Computed values

As measured, unstrained GeTe (rhombohedral ferroelectric, R3m) has a highest zone-centre phonon of 127 cm⁻¹ (Raman scattering). According to DFT (PBEsol), GeTe (germanium(II) telluride) in Fm-3m, cubic (at the lattice parameters of MnTe) (remark: doubtful; without LO-TO splitting) has a highest phonon wavenumber at q = 0 (without LO–TO splitting) of 93 cm^-1.
At the r2SCAN meta-GGA level, Si2CGe in I-42d, tetragonal (+1% isotropic strain within the (001) plane) (remark: without LO-TO splitting) shows a highest phonon wavenumber at q = 0 (without LO–TO splitting) of 693 cm^-1.